First-principles data

formula, symmetry, method, volume [Å³ per atom], expt.
Ca₄N₅Np, I4/m, r²SCAN, 14.6, -
GaNiV₂, P4/mmm, r²SCAN, 12.8, -
Be₂Cl₈NpTl, R3̄, r2SCAN+U, 25.5, -
Cu₂Si, C2/m, r²SCAN, 12.2, -
O₆Si₂SnZn, C2/c, r²SCAN, 13.3, -
CuLa₆Pd, I4/mmm, r²SCAN, 31.2, -
GeO, P212121, r²SCAN, 15.4, -
O₆PuRb₃Y₂, C2/m, r²SCAN, 17.6, -
B₂CNi₂Sc, I4/mmm, r²SCAN, 10.0, -
Fe, Fd3̄m, r²SCAN, 12.3, Fe (Im-3m): volume 11.78 Å³/atom (diffraction)
C₁₆H₂₆B₂N₂O₈, P1, r2SCAN+rVV10, 8.3, -
Mn₃Na₃NiS₈, R3̄m, r²SCAN, 18.7, -
(C₂H₆OS)(CHBr₃), Cc, r2SCAN+rVV10, 14.2, "volume 15.42 Å³/atom (225 K, diffraction)"
AgHgSF, Pmma, r²SCAN, 21.7, -
CeCl₇Na₃, Cm, r2SCAN+rVV10, 25.5, -
Ag₅F, Cm, r²SCAN, 16.4, -
Bi₂NSSr₆, Fm3̄m, r2SCAN+rVV10, 31.7, -
AsVZr, I4/mmm, r²SCAN, 16.8, -
FeRh₃Zr₄, P4/mmm, r²SCAN, 17.4, -
D024 Al₃Dy, -, r²SCAN, 19.1, -
CsKSb₂Sn₂, P3m1, r2SCAN+rVV10, 38.3, -
Pd2AuGa8, C2/m, r²SCAN, 16.4, -
Cu₃Ni₂Rh, P2₁/m, r²SCAN, 11.7, -
BiNiPt₅, P4/mmm, r²SCAN, 17.2, -
F₆GeHg, R3̄, r²SCAN, 13.4, -
GaGe₄Ni₂Y₄, C2/m, r²SCAN, 19.3, -
Mn, Im3̄m, r²SCAN, 14.9, "Mn (I-43m): volume 12.21 Å³/atom (298 K, diffraction)"
Li₄Se₄Th, C2/m, r²SCAN, 24.8, -
Ti5Ir3, P4/mmm, r²SCAN, 15.2, -
Ag₃Ca₂Zn, Fmmm, r²SCAN, 23.0, -
Cl₆PuRb₃, P2₁/c, r2SCAN+U, 35.4, -
C6H12ClCuNO5, Cc, r2SCAN+rVV10, 8.5, -